rhombohedral BiInO3 (R3c)
functional: DFT (r2SCAN)
mean atomic volume: 14.5 Å³ per atom
experimental value: BiInO3 (Pna21): volume = 13.99 Å³/atom (diffraction)

hexagonal YPdP (P63/mmc)
functional: DFT (r2SCAN)
calculated band gap Eg: 0.00 eV

monoclinic Li4Ca3Si2N6 (C2/m)
functional: r2SCAN, of the electrons alone, at long wavelengths
refractive index (RI): 2.147
optical anisotropy Δn: 0.077

stannite Cu2CdSiTe4 (I-42m)
functional: the Wannier-Mott model (on r2SCAN's masses and permittivity)
exciton Bohr radius (Wannier-Mott model): 84.1 Å
Wannier–Mott exciton Rydberg energy Ry*: 0.008 eV

rhombohedral Sr3Cu3Zn (R3m)
functional: DFT (r2SCAN)
net spin moment: 0.00 μB/atom

CaTiGeO5 (P21/c)
functional: r2SCAN with independent particles and HSE06's gap, at 589 nm
refractive-index anisotropy Δn at 589 nm (when below the direct energy gap): 0.159
refractive index at 589 nm (for photon energies below the direct gap): 2.02

hexagonal Zr2BS (P63/mmc)
functional: r2SCAN, from the Fermi surface
average plasma frequency ωp: 4.08 eV

tetragonal Ac2RhTl4In4 (P4/mmm)
functional: anisotropic Eliashberg theory in PBEsol
anisotropic Eliashberg Tc: 0.1 K

hexagonal Sc2TlC (P63/mmc), wavelength: 633, thickness: 10
functional: r2SCAN, for the best-conducting or the mean polarisation
first plasmon energy Ep (best-conducting or mean polarisation): 12.85 eV

hexagonal Rb2Mo3As3 (P-6m2)
functional: PBEsol, Reuss's bound at 300 K
PBEsol-calculated K_Reuss at 300 K: 30.2 GPa

NaLuF4 (P21/c)
functional: r2SCAN, of the electrons alone, at long wavelengths
refractive index (RI): 1.419
optical anisotropy Δn: 0.025

monoclinic Th2Si(P2O7)3 (P21/m)
functional: DFT (r2SCAN)
calculated direct band gap: 5.71 eV

KCu4As2 (R-3m)
functional: DFT (PBEsol)
spin polarization P of the electric current (P < 0 for minority spin): 0.0 %
difference between the maximum and minimum plasma frequencies: 4.43 eV

orthorhombic RuOCl2 (Immm)
functional: rev-vdW-DF2
mean atomic volume: 18.3 Å³ per atom

monoclinic MgHf2S4 (P2/m)
functional: r2SCAN, for the best-conducting or the mean polarisation
first plasmon energy Ep (best-conducting or mean polarisation): 2.00 eV

orthorhombic CdInBr3 (Pnma)
functional: an independent-particle absorption spectrum (r2SCAN+rVV10, shifted to HSE06's gap)
electronic contribution to the relative permittivity at the independent-particle level: 4.94
static birefringence Δn (IPA): 0.019
long-wavelength refractive index (IPA): 2.22
polarization-dependent absorption edge shift: 0.65 eV
calculated optical absorption edge minus bandgap: 0.57 eV

cubic LiBa2TcO6 (Fm-3m)
functional: vdW-DF-cx
E_f: -2.37 eV/atom

monoclinic AlWO4 (C2/m)
functional: hybrid DFT (HSE06)
calculated direct band gap: 2.39 eV

tetragonal LiInO2 (I41/amd)
functional: DFT (r2SCAN)
electron effective mass: 0.31 mₑ

rhombohedral Tl4HSCl3 (R3m)
functional: r2SCAN+rVV10
calculated direct band gap: 2.02 eV

orthorhombic SrCuSF (Cmme)
functional: DFT (r2SCAN)
remark: without LO-TO splitting
top zone-centre optical mode: 391 cm^-1

cubic Y3GeC (Pm-3m)
functional: r2SCAN+rVV10
mean atomic volume: 22.1 Å³ per atom

tetragonal Mn3AuZn (I4mm)
functional: DFT (r2SCAN)
density: 9.39 g/cm³
E_hull (compound itself excluded from the hull): 41 meV atom⁻¹
cohesive energy per atom: 3.13 eV/atom
total DOS at the Fermi energy: 0.42 per eV per atom

cubic MgZnSn (F-43m)
functional: DFT (PBE)
density: 4.77 g/cm³
E_hull (compound itself excluded from the hull): 99 meV atom⁻¹
cohesive energy per atom: 1.94 eV/atom
total DOS at the Fermi energy: 0.20 per eV per atom